Computed values

We ran r2SCAN on Ti₆ZnAl (Pm3̄) and found that its e-ph coupling constant is 0.255 and its electron mean free path λ (300 K) is 4.939 nm.
We ran TM on MgYAgCu (F4̄3m) and found that its density of states N(E) averaged over approximately E_F ± 0.2 eV is 0.770 states/eV per atom and its average electron speed at the Fermi level is 4.736 10⁵ m/s.
When ordered ScSe₀.₅Te₀.₅ (R3̄m) is calculated with LDA, the volume is 21.4 Å^3/atom.
We ran HSE06 on CdAl₄As₄S (R3m) and found that its computed band-gap energy is 2.27 eV.
We ran PET-OMAD-S+D3(BJ) (machine-learned potential) on GaBAs₂ (P3m1) (+1.2% biaxial strain in the (0001) plane) and found that its average lattice thermal conductivity at 300 K is 34.27 W/(m K), its basal-plane (⊥ c) lattice thermal conductivity at T = 300 K is 37.14 W/(m K), its c-axis lattice thermal conductivity at 300 K is 28.51 W/(m K) and its κ_l,avg (300 K, no isotope scattering) is 34.89 W/(m K).
We ran HSE06 on TiRh4 (I4/mmm) (on the lattice of CrRh4) and found that its computed band-gap energy is 0.00 eV.
When Ca₂Rh₃As (R3̄m) is calculated with PBEsol, the volume is 17.1 Å^3/atom.
When WCr₂ (Fd3̄m) is calculated with PBEsol, the density of states N(E) averaged over approximately E_F ± 0.2 eV is 1.522 states/eV per atom.
We ran rVV10 on MoSeTe (Pm) (remark: doubtful) and found that its conduction-band effective mass is 0.73 m₀.
When CsBaGaCl₆ (P312) is calculated with r2SCAN, the volume is 37.1 Å^3/atom.
We ran PBEsol on BaMg3O4 (Cmmm) (remark: doubtful) and found that its hole effective mass (harmonic mean over directions) is 1.039 m₀.
When W₄GaGe (P4/mmm) is calculated with optB88-vdW, the density of states N(E) averaged over approximately E_F ± 0.2 eV is 0.787 states/eV per atom.
When Ru2W3CN4 (P3m1) is calculated with PET-OMat-S (machine-learned potential) (remark: without LO-TO splitting), the top zone-centre optical mode is 704 cm⁻¹.
When PbGe (Cm) (on the lattice of SnGe) is calculated with r2SCAN, the lowest zone-center optical phonon frequency (negative if imaginary) is 13.41 cm⁻¹.
When Ba₂TlO₃Br (P4/nmm) is calculated with evGW0@r²SCAN, the computed band-gap energy is 1.02 eV.
When CaMg2AsP (P-3m1) (2 + 2 superlattice) is calculated with r2SCAN, the hole effective mass (harmonic mean over directions) is 0.346 m₀.
When Sr₂V₂O₇ (C2/m) is calculated with PBEsol, the hole effective mass (harmonic mean over directions) is 2.819 m₀, the isotropic shear modulus μ (Hill approximation) is 23.63 GPa, the aggregate Young's modulus Y (VRH) is 63.15 GPa, the Poisson's ratio from the Hill-averaged bulk and shear moduli is 0.336 and the polycrystalline longitudinal sound velocity is 5.146 km s⁻¹.
We ran LDA on TaVPt₆ (Cmmm) (+2.4% biaxial strain in the (001) plane) and found that its volume is 15.2 Å^3/atom.
We ran HSE06+D3 on InCl2Br (Cm) and found that its volume is 29.6 Å^3/atom.
We ran PBEsol on CaScGe2 (Amm2) and found that its ρ(300 K) is 36.0 micro-ohm cm.
We ran HSE06 on ordered GaP₀.₂₅As₀.₂₅Sb₀.₅ (R3m) (at 3 GPa) and found that its volume is 24.2 Å^3/atom.
We ran PBEsol on RhCuTe₄ (P2/m) (at 4 GPa) and found that its density of states N(E) averaged over approximately E_F ± 0.2 eV is 0.453 states/eV per atom.
When rhombohedral WS₂ (-2.4% uniaxial strain along [1-100], other dimensions held) is calculated with HSE06+D3 (remark: without LO-TO splitting), the top zone-centre optical mode is 463 cm⁻¹. As measured, WS2 (P63/mmc) has a highest zone-centre phonon of 438 cm⁻¹ (at 300 K, by infrared reflectance, on a pressed pellet).
We ran HSE06 on 2H-SiC (+4.5% shear strain between [11-20] and [1-100]) and found that its computed smallest direct gap is 4.880 eV. When unstrained SiC (3C, F-43m) is measured, the smallest direct gap is 6.0 eV (298 K).
When NS₂O (P1̄) (at 2 GPa) is calculated with HSE06+D3(BJ), the lowest zone-center optical phonon frequency (negative if imaginary) is 43.77 cm⁻¹.
When BaLaGa2Ge2 (P-3m1) is calculated with PBEsol, the c33 is 80.19 GPa, the c44 is 50.10 GPa, the direction-averaged Drude plasma frequency is 3.312 eV, the intraband plasma energy for polarisation parallel to the basal plane is 3.480 eV, the free-carrier plasma energy in the c direction is 2.948 eV and the mean ρ_0 × λ over crystal directions is 21.18 10⁻¹⁶ Ω m².
We ran r2SCAN on Ca2Zn2OSe2F2 (I4/mmm) and found that its D_calc is 4.855 g/cm^3, its avg. NN distance r_NN is 2.323 Å, its unit-cell edge length a is 3.988 Å, its lattice parameter c is 18.19 Å and its avg. NN distance at the Ca site (4 neighbors) is 2.363 Å.
When anhydrite (CaSO₄) (Cmcm) (-0.8% uniaxial strain along [100]) is calculated with PET-OMat-S (machine-learned potential), the volume is 13.2 Å^3/atom. Experiment gives unstrained CaSO4 (Cmcm) a volume of 12.71 Å³/atom (diffraction).
When Sc₂ZrN₃ (Immm) is calculated with MACE-MPA-0 (machine-learned potential) (remark: without LO-TO splitting), the top zone-centre optical mode is 534 cm⁻¹.
We ran HISS on ordered Rb₀.₅K₀.₅BrF (Cmcm) (-1.5% biaxial strain in the (100) plane) and found that its computed smallest direct gap is 4.278 eV.
When PdAu4Sn (C2/m) is calculated with PBEsol+DMFT, the maximum PM-phase persistent d-shell moment is 0.013 μB, the maximum short-time (τ = 0) d-shell moment is 0.630 μB and the mass enhancement m*/m is 1.007.
When ordered In₀.₂₅Ga₀.₅Al₀.₂₅As (I4̄2m) is calculated with PBEsol, the computed smallest direct gap is 0.471 eV.